Calculated properties

According to r²SCAN, ordered Ta$_{0.5}$Nb$_{0.5}$PO$_{5}$ [P4mm, No. 99] has a volume of 12.0 Å3/atom.
According to PBEsol, lithium hafnium vanadium oxide (Li$_{2}$HfVO$_{4}$) [P4/mmm, No. 123] has an electronic DOS in a window of about ±0.4 eV centered on the Fermi energy of 0.263 states/eV per atom, a spin polarization P close to the Fermi level of 44.20 % and a maximum site-projected spin moment of 1.697 μB.
At the WC level, HfTi$_{2}$SiO$_{8}$ [Pm, No. 6] shows an E$_{f}$ of -3.22 eV/atom.
According to TPSS, scandium chromium carbide (ScCrC$_{2}$) [P6$_{3}$/mmc, No. 194] has an electronic DOS in a window of about ±0.4 eV centered on the Fermi energy of 0.477 states/eV per atom.
According to PBEsol, a (010)-oriented intermetallic Co$_{3}$Al$_{4}$ surface [Cm, No. 8] (film thickness 6.8 Å) has an electronic DOS in a window of about ±0.2 eV centered on the Fermi energy of 1.080 states/eV per atom.
At the HSE06@PBE level, a (11$\bar{2}$0)-oriented rhombohedral perovskite BiAlO$_{3}$ surface (film thickness 8.0 Å) shows a CBM depth below vacuum of 3.32 eV.
According to r2SCAN+rVV10, a sheet of H$_{2}$NiO$_{2}$ [P$\bar{3}$m1, No. 164] (1 monolayer) has a calculated bandgap of 1.78 eV. Measurements on bulk H2NiO2 (P-3m1) find a band gap of 3.5 eV (powder, UV-Vis diffuse reflectance edge).
At the HSE06 level, In$_{3}$Ga$_{3}$PAs$_{5}$ [Pmm2, No. 25] shows a calculated width of the largest electronic gap close to E$_{F}$ of 0.865 eV and a calculated E$_{gap}$ (HOMO-LUMO) of 0.865 eV.
According to PBEsol, Ge$_{2}$BiSbTe$_{5}$ [Cm, No. 8] has a volume of 30.6 Å3/atom.
At the PBE level, a neutral Ni vacancy in TiNi2Al [Fm-3m] (32-atom cell) shows an electronic DOS in a window of about ±0.4 eV centered on the Fermi energy of 0.801 states/eV per atom.
At the PET-OMAD-S (machine-learned potential) level, a (111)-oriented surface of calcium chloride (CaCl$_{2}$) [Fm$\bar{3}$m, No. 225] (film thickness 7.6 Å) shows a surface energy of 0.18 J m⁻².
According to WC, a (001)-oriented rocksalt RbF surface [Fm$\bar{3}$m, No. 225] (film thickness 14.0 Å) has an ionisation energy of 5.74 eV.
At the PBE level, ordered Zr$_{0.5}$Ti$_{0.5}$Si [P2$_{1}$/m, No. 11] (remark: doubtful: it includes the strain energy of another functional's geometry) shows an E$_{f}$ of -0.82 eV/atom.
According to r²SCAN, the (010) surface of CoPtSi2 [Pmc21] (17.7 Å film) has an average nearest-neighbour interatomic distance of 2.278 Å, a slab thickness between the outermost nuclei of 16.45 Å and a smallest interatomic separation of 2.243 Å.
At the PW91 level, CoNiGeSi [P2$_{1}$, No. 4] (remark: doubtful: it includes the strain energy of another functional's geometry) shows an E$_{f}$ of -0.30 eV/atom.
According to PET-OMat-S+D3(BJ) (machine-learned potential), Y2Ni2SiTe [R3m] has a volume of 19.3 Å3/atom.
At the HSE06 level, a (11$\bar{2}$0)-oriented ordered AlP$_{0.5}$As$_{0.25}$Sb$_{0.25}$ surface [R3m, No. 160] (film thickness 10.1 Å) shows a calculated bandgap of 1.04 eV.
At the r²SCAN level, alpha-Ga$_{2}$O$_{3}$ shows a volume of 9.6 Å3/atom. When Ga2O3 (C2/m) is measured, the volume is 10.44 Å³/atom (273 K, diffraction).
According to r²SCAN, palladium platinum arsenide (Pd$_{3}$PtAs$_{8}$) [R$\bar{3}$, No. 148] has a ρ$_{calc}$ of 8.466 g/cm^3, an average nearest-neighbour interatomic distance of 2.451 Å, a length of lattice vector a of 8.515 Å, a c of 10.44 Å, a mean nearest-neighbour (NN) distance of platinum for a coordination number of 6 of 2.512 Å and a mean nearest-neighbour (NN) distance of palladium for a coordination number of 6 of 2.516 Å.
According to r²SCAN, cubic diamond (C) has a length of lattice vector a of 3.563 Å. In the lab, it shows a = 3.57 Å (cubic, 298 K).
At the LDA level, a (11$\bar{2}$0)-oriented BaMgC$_{2}$O$_{6}$ surface [R$\bar{3}$m, No. 166] (film thickness 5.0 Å) shows an ionisation energy of 6.75 eV.
At the PBE level, a (10-11) film of Mg (about 11 Å thick, with cadmium in place of the outermost magnesium) shows a work function φ of 3.80 eV.
According to PBE+D3, Si substituting for Ga (site 3 of 4) in Ga4Se3S [P3m1] (1 in 16) has a calculated width of the largest electronic gap close to E$_{F}$ of 0.747 eV and a calculated E$_{gap}$ (HOMO-LUMO) of 0.000 eV.
According to HSE06, P substituting for Se (site 5 of 5) in CdZn4Se5 [Cm] (1 in 15) has a calculated width of the largest electronic gap close to E$_{F}$ of 1.595 eV and a calculated E$_{gap}$ (HOMO-LUMO) of 0.000 eV. In experiments on Cd0.2Zn0.8Se (alloy, zincblende, F-43m), the band gap is 2.37 eV (film, 300 K, spectroscopic ellipsometry).
According to LDA, the (101) surface of WNi [P4/mmm] (10.8 Å film) has a calculated bandgap of 0.00 eV.
At the PW91 level, ruthenium molybdenum iridium silicide (RuMo$_{2}$IrSi$_{8}$) [Cmmm, No. 65] (remark: doubtful: it includes the strain energy of another functional's geometry) shows an excess enthalpy over a mechanical mixture of Cmmm RuMo$_{3}$Si$_{8}$ and Cmmm RuIr$_{3}$Si$_{8}$ of 27.99 meV/atom.
At the LDA level, a Mo-on-Nb substitution (site 2 of 4) in ordered NbAs$_{0.5}$P$_{0.5}$ [P1, No. 1] (1-in-12 replacement) (remark: doubtful: it includes the strain energy of another functional's geometry) shows a substitution energy E$_{sub}$ of 0.88 eV.
At the SevenNet-0 (machine-learned potential) level, a (110)-oriented intermetallic MnZn surface [Pm$\bar{3}$m, No. 221] (film thickness 8.3 Å) shows a surface energy of 1.15 J m⁻².
According to MACE-MPA-0 (machine-learned potential), HfGeSi$_{4}$N$_{8}$ [Pm, No. 6] (remark: doubtful: the cell and its end members may not have kept one structure) has an excess enthalpy over a mechanical mixture of Pm GeSi$_{2}$N$_{4}$ and Pm HfSi$_{2}$N$_{4}$ of 16.27 meV/atom.
According to PBEsol, a (100)-oriented surface of strontium bismuth antimonide (Sr$_{4}$BiSb) [I4mm, No. 107] (film thickness 5.0 Å) has a surface energy of 0.42 J m⁻².
At the PBEsol level, a (110)-oriented PtNiGeSi surface [P4mm, No. 99] (film thickness 7.0 Å) (remark: doubtful) shows an electronic DOS in a window of about ±0.2 eV centered on the Fermi energy of 0.273 states/eV per atom.
According to PBEsol, a neutral Si-site vacancy in SnSi$_{2}$Ge$_{3}$ [I$\bar{4}$m2, No. 119] (30-atom simulation cell) has an average outward displacement of the defect's nearest neighbors of -0.430 Å and a maximum atomic displacement in the host lattice of 0.607 Å.